HSE06 hybrid DFT run on rhombohedral Ba₂Mg(BO₃)₂ (R-3m) finished: theoretical Eg = 6.55 eV
r2SCANh run on triclinic Ag₃Cu₃P₂S₈ (P1) finished: theoretical Eg = 2.24 eV [experiment: Ag1.5Cu1.5PS4 (alloy, Pmn21): band gap 2.37 eV (diffuse reflectance)]